First-principles data

Nb2Rh2AlSb in I-42d by DFT-HSE06 → computed smallest direct gap 0.762 eV, shear modulus (Hill average) 79.40 GPa, Young's modulus (Hill average) 207.7 GPa, elastic constant C11 274.9 GPa, elastic constant C12 134.6 GPa, elastic constant C13 132.6 GPa
Nb3W3Mo2 in Cmm2 by DFT-HSE06 → formation energy 0.0 eV per atom
stillwellite-type lead borophosphate by DFT-HSE06 → computed band gap 6.1 eV
Ag4Co in Ibam by DFT-PBEsol → volume 16 Å³ per atom
demicheleite-(Br) (bismuth sulfobromide), +2.4% biaxial strain in the (010) plane by DFT (LDA) → electron effective mass 0.37 electron masses
CaNi3Si2 in P6/mmm by TPSS (remark: doubtful: it includes the strain energy of another functional's geometry) → formation energy -0.6 eV per atom
NiSbSn in R-3m, -0.5% biaxial strain in the (0001) plane by DFT-PBEsol → volume 20 Å³ per atom
ScSb3Se4Te2 in Cm by DFT (LDA) → computed band gap 0.4 eV
ordered W0.5Mo0.5S2 in Cm by DFT (LDA) (remark: doubtful: it includes the strain energy of another functional's geometry) → formation energy -1.1 eV per atom
chalcopyrite silver aluminum selenide by DFT-HSE06 → volume 25 Å³ per atom; vs expt.: volume 23.83 Å³/atom (diffraction)
rhombohedral AgBiSe2 in R-3m, at 6 GPa by MACE-MPA-0 (machine-learned potential) → volume 23 Å³ per atom; vs expt.: AgBiSe2 (R-3m) at ambient pressure: volume 24.77 Å³/atom (diffraction)
PbCdSeTe in P3m1 by PET-OMAD-S (machine-learned potential) → lowest optical phonon at the zone centre (negative if imaginary) 11.57 cm⁻¹
AuAg8 in I4/mmm, +1.5% biaxial strain in the (001) plane, other dimensions held by PET-MAD-S 1.6 (machine-learned potential) → energy relative to the unstrained cell 4.473 meV/atom, mean in-plane stress, positive in tension 2.623 GPa
C7H8O2Te in P-1, -1.5% uniaxial strain along [010] by r2SCAN+rVV10 → computed smallest direct gap 2.146 eV
YLuSn in P4/nmm by PET-OMAD-S (machine-learned potential) → volume 27 Å³ per atom
lithium aluminate in I-42d, I-42d order by HSE06+BSE → refractive index at 589 nm with excitons 1.727; vs expt.: LiAlO2 (orthorhombic, Pna21): refractive index 1.615 (at 589 nm, greatest principal value)